La₄Fe₃O₁₂ (C2) by r2SCAN+U -> average volume per atom 13.9 A^3/atom
CsGeBr2Cl (Cm) by r2SCAN+rVV10 -> average volume per atom 33.7 A^3/atom
Sr₃Co₂O₅Cl₂ (I4/mmm) by r2SCAN+rVV10 -> average volume per atom 15.0 A^3/atom [expt.: volume 15.33 Å³/atom (diffraction)]
europium(III) arsenate (Cmcm) by r²SCAN -> average volume per atom 14.8 A^3/atom [expt.: EuAsO4 (I41/amd): volume 13.62 Å³/atom (295 K, diffraction)]